DFT results

[HSE06@PBE] B₆Sb [R-3m, rhombohedral]: calculated energy band gap = 2.81 eV
[BLYP] FeB-type hafnium monosilicide [Pnma, orthorhombic]: volume per atom = 17.9 Å³/atom; vs expt.: volume = 16.97 Å³/atom (diffraction)
[HSE06@PBE] Ag₂BaO₂ [I4₁/amd, tetragonal]: calculated energy band gap = 3.11 eV
[rSCAN] Pd₃CoGe₂Si₂ [Pm, monoclinic]: electronic density of states near the Fermi level (within about 0.2 eV) = 0.280 states/eV per atom
[SevenNet-0 (machine-learned potential)] AlInS₃ [P6₃/mmc, hexagonal]: E_f = -0.74 eV/atom
[revPBE] Cu2Te [Cmcm]: calculated energy band gap = 0.00 eV; vs expt.: Cu2Te (hexagonal): band gap = 1.1 eV (300 K, direct, uncertain)
[DFT (PBEsol)] ordered Ga₁.₅Al₀.₅O₃ [Cm, monoclinic], +2% uniaxial deformation along [001]: total energy per atom referenced to zero strain = 2.813 meV atom⁻¹, σ (uniaxial, tension positive) = 4.515 GPa
[DFT (PBE)] ThCr2Si2-type Co₂BaAs₂ [I4/mmm, tetragonal], spins antiparallel between neighbouring (001) planes: total magnetic moment per atom = 0.00 Bohr magnetons per atom
[DFT (PBE)] InSc₂N₃ [C2/m, monoclinic], shear strain of +5.4% between the [010] and [001] directions: calculated energy band gap = 1.31 eV
[LAK] ordered InP₀.₅Sb₀.₅ [R3m, rhombohedral] (remark: doubtful): electronic density of states near the Fermi level (within about 0.2 eV) = 0.020 states/eV per atom
[DFT (PBEsol)] NbScBa₂O₆ [P4/mmm, tetragonal]: volume per atom = 13.8 Å³/atom
[DFT-LDA] InAlSb2 [P-4m2], at 8 GPa: lattice parameter along the a axis = 4.266 Å, c-axis lattice parameter = 5.984 Å, density ρ = 5.875 g cm⁻³, mean NN distance = 2.577 Å, shortest Al nearest-neighbour distance = 2.548 Å, distance from aluminum to the furthest atom in its first coordination sphere = 2.548 Å
[PBE+D3(BJ)] NbSnS4 [P2/m], at 4 GPa: lattice parameter along the a axis = 5.311 Å, b-axis length = 3.441 Å, c-axis lattice parameter = 6.360 Å, density ρ = 4.855 g cm⁻³, mean NN distance = 2.473 Å, mean bond length between the Nb site and its 6 nearest neighbours = 2.460 Å
[DFT (PBEsol)] Nb2Ti3W3N8 [P3m1]: calculated energy band gap = 0.00 eV
[PET-OMAD-S (machine-learned potential)] LiK₂Sb [Cmcm, orthorhombic]: volume per atom = 34.4 Å³/atom
[DFT (PBEsol)] SnFe₃ [Pm-3m, cubic]: Debye temperature from elastic wave velocities = 396.9 K
[PBE+U] CrCuCs₃O₄ [Amm2, orthorhombic]: total magnetic moment per atom = 0.33 Bohr magnetons per atom
[DFT (PBEsol)] Hf2Sn2PI [P4mm] (remark: doubtful): electronic density of states near the Fermi level (within about 0.2 eV) = 0.242 states/eV per atom
[DFT-LDA] Mg4SeTe3 [P3m1], -1% biaxial strain in the (0001) plane: strain perpendicular to the (0001) plane = 0.955 %
[rSCAN] ordered PdGe₀.₅Si₀.₅ [Pmn2₁, orthorhombic], (001) in-plane biaxial strain of +1.5%: electronic density of states near the Fermi level (within about 0.2 eV) = 0.229 states/eV per atom
[DFT (PBE)] CaZnSeTe [R3m]: volume per atom = 26.0 Å³/atom
[DFT (PBEsol)] KLuS₂ (potassium lutetium sulfide) [R-3m, rhombohedral], (10-10) in-plane biaxial strain of -3%: volume per atom = 22.9 Å³/atom; vs expt.: unstrained KLuS2 (R-3m): volume = 24.61 Å³/atom (301 K, diffraction)
[DFT (PBEsol)] RuPdSi2 [P21]: E_f = -0.66 eV/atom
[DFT (PBE)] tetragonal calcium chloride: lowest zone-center optical phonon frequency (negative if imaginary) = 16.91 cm-1, average ε∞ = 2.737, directionally averaged long-wavelength refractive index = 1.654, birefringence n∥ − n⊥ relative to the optic axis = 0.030; vs expt.: CaCl2 (hydrophilite, Pnnm): refractive index = 1.605 (at 589 nm)
[r2SCAN meta-GGA] Ir₃Mn₃La₂Ge₄ [P2/m, monoclinic], ε_biax = +1.5% in the (001) plane, all other strains zero: electronic density of states near the Fermi level (within about 0.4 eV) = 0.546 states/eV per atom, degree of spin polarisation around EF = -9.40 %, largest atomic spin magnetic moment = 3.368 μ_B
[DFT-LDA] KZnSb [P63mc]: volume per atom = 32.9 Å³/atom; vs expt.: KZnSb (P63/mmc): volume = 31.24 Å³/atom (diffraction)
[r2SCAN meta-GGA] BiSnNi₂ [P-6m2, hexagonal], at 4 gigapascals: relative volume variation = -3.224 %
[DFT (PBEsol)] VTaO₅ [Cmmm, orthorhombic], at 3 gigapascals: volume per atom = 16.7 Å³/atom; vs expt.: VTaO5 (Pnma) at ambient pressure: volume = 16.19 Å³/atom (diffraction)
[DFT-LDA] Hf₂N₂O [P-3m1, trigonal] (remark: doubtful: it includes the strain energy of another functional's geometry): E_f = -2.41 eV/atom
[DFT (PBEsol)] In₄P₃N [P-43m, cubic]: volume per atom = 22.6 Å³/atom
[PBE+D4] ordered In₀.₂₅Ga₀.₇₅Se₀.₅S₀.₅ [P3m1, trigonal], (0001) in-plane biaxial strain of -2.25%: volume per atom = 23.1 Å³/atom
[MACE-MPA-0 (machine-learned potential)] ZrGeO₄ (zirconium germanate) [Pmc2₁, orthorhombic] (remark: without LO-TO splitting): ω_max(Γ) = 674 cm-1; vs expt.: ZrGeO4 (I41/a): highest zone-centre phonon = 802 cm⁻¹ (powder, Raman spectroscopy)